{"compound": "Sr3MgPtO6", "space_group": "R-3c, No. 167", "method": "mBJ", "remark": "doubtful", "electron band mass [mₑ]": 3.38}
{"compound": "Co2Ni3Si10", "space_group": "R-3m", "system": "+1.6% biaxial strain in the (0001) plane", "method": "DFT-PBEsol", "average DOS within approximately ±0.4 eV of the Fermi level [states/eV per atom]": 0.238, "ΔE vs. the undeformed cell [meV/atom]": 6.591, "half-trace of the in-plane stress tensor (compression negative) [GPa]": 5.066}
{"compound": "HfTi3Nb2N6", "space_group": "P4/mmm, No. 123", "method": "TPSS", "average DOS within approximately ±0.4 eV of the Fermi level [states/eV per atom]": 0.424}
{"compound": "Mg3CdZn4O8", "space_group": "Pm, No. 6", "system": "under +4.5% shear between [001] and [010]", "method": "SevenNet-0+D3(BJ) (machine-learned potential)", "ΔE vs. the undeformed cell [meV/atom]": 2.904, "stress in shear [GPa]": 1.649}
{"compound": "rhombohedral BaTiO3", "space_group": "R3m, No. 160", "system": "at 3 gigapascals", "method": "GLLB-SC", "computed smallest direct gap [eV]": 4.723, "observed": "BaTiO3 (tetragonal, P4mm) at ambient pressure: smallest direct gap = 3.05 eV (single crystal, 298 K, from k^2 extrapolation, optical absorption edge)"}
{"compound": "Ge3C5", "space_group": "P-43m, No. 215", "method": "DFT-PBE", "remark": "without LO-TO splitting", "highest-frequency Γ mode without LO–TO splitting [cm^-1]": 810}
{"compound": "In2Al2P3As", "space_group": "R3m, No. 160", "system": "under biaxial strain of -3.6% in the (0001) plane", "method": "LAK", "electron band mass [mₑ]": 0.31}
{"compound": "Sc2Ga2AlN5", "space_group": "I-4m2", "method": "SevenNet-l3i5 (machine-learned potential)", "formation enthalpy [eV/atom]": -1.07}
{"compound": "ordered MgS0.5Te0.5", "space_group": "P3m1, No. 156", "method": "DFT-PBEsol", "incompressibility [GPa]": 44}
{"compound": "1T-FeCl2", "space_group": "P-3m1", "method": "LDA (VWN)", "average DOS within approximately ±0.4 eV of the Fermi level [states/eV per atom]": 0.900, "largest single-site spin moment (m_max) [Bohr magnetons]": 3.486, "observed": "FeCl2 (R-3m): ordered moment = 4.5 μB (for Fe, neutron diffraction)"}
{"compound": "Ag2Sc2TeSe3", "space_group": "Fmm2, No. 42", "system": "with the lattice vectors of Ag2In2TeSe3", "method": "DFT-PBEsol", "computed Eg [eV]": 1.22}
{"compound": "cubic PbF2", "method": "GW (G0W0 from PBE)", "computed smallest direct gap [eV]": 6.660, "observed": "band gap = 5.0 eV (cubic)"}
{"compound": "W5Co", "space_group": "Cmmm, No. 65", "system": "at 5 gigapascals", "method": "DFT (LDA)", "average DOS within approximately ±0.2 eV of the Fermi level [states/eV per atom]": 0.967, "spin polarisation near the Fermi level [%]": -17.13, "largest single-site spin moment (m_max) [Bohr magnetons]": 0.972}
{"compound": "Li3N", "space_group": "P6/mmm, No. 191", "system": "under biaxial strain of -1% in the (0001) plane", "method": "DFT-PBE", "cell volume per atom [Å3/atom]": 10.8, "observed": "unstrained Li3N (P6/mmm): volume = 11.36 Å³/atom (diffraction)"}
{"compound": "Zn3InAlO6", "space_group": "R3m, No. 160", "method": "DFT (r2SCAN)", "remark": "doubtful: it includes the strain energy of another functional's geometry", "formation enthalpy [eV/atom]": -2.09}
{"compound": "ordered In0.5Ga0.5As", "space_group": "P3m1, No. 156", "method": "PBE+D3(BJ)", "cell volume per atom [Å3/atom]": 25.9}
{"compound": "ScGe2SbTe5", "space_group": "P3m1, No. 156", "method": "DFT (LDA)", "computed smallest direct gap [eV]": 0.428}
{"compound": "MoRu2Ir2Al4", "space_group": "P3m1, No. 156", "system": "+3% strain along [0001], no Poisson relaxation", "method": "DFT (LDA)", "average DOS within approximately ±0.2 eV of the Fermi level [states/eV per atom]": 0.719, "ΔE vs. the undeformed cell [meV/atom]": 9.873, "uniaxial stress σ (positive in tension) [GPa]": 6.497}
{"compound": "PbZnSe2", "space_group": "R3m, No. 160", "system": "at 3 gigapascals", "method": "DFT-PBEsol", "change in cell volume [%]": -6.674}
{"compound": "WMoO6", "space_group": "P4mm", "method": "DFT-PBEsol", "remark": "without LO-TO splitting", "highest-frequency Γ mode without LO–TO splitting [cm^-1]": 1009}
{"compound": "Li2O", "space_group": "Fm-3m, No. 225", "system": "under biaxial strain of -1.6% in the (111) plane", "method": "DFT-PBE", "cell volume per atom [Å3/atom]": 8.1, "observed": "unstrained Li2O (Fm-3m): volume = 8.23 Å³/atom (diffraction)"}
{"compound": "ZrRuC", "space_group": "P-62m", "method": "BLYP", "remark": "without LO-TO splitting", "highest-frequency Γ mode without LO–TO splitting [cm^-1]": 366}
{"compound": "FeGa2S4", "system": "freestanding sheet, both in-plane lattice constants changed by +1.5%", "method": "DFT-PBEsol", "average DOS within approximately ±0.2 eV of the Fermi level [states/eV per atom]": 0.578, "spin polarisation near the Fermi level [%]": -52.31, "largest single-site spin moment (m_max) [Bohr magnetons]": 3.212, "avg. in-plane σ2D (tension > 0) [N/m]": 2.162}
{"compound": "LiBS2", "space_group": "R3m", "method": "HSE06@PBE", "computed Eg [eV]": 2.00}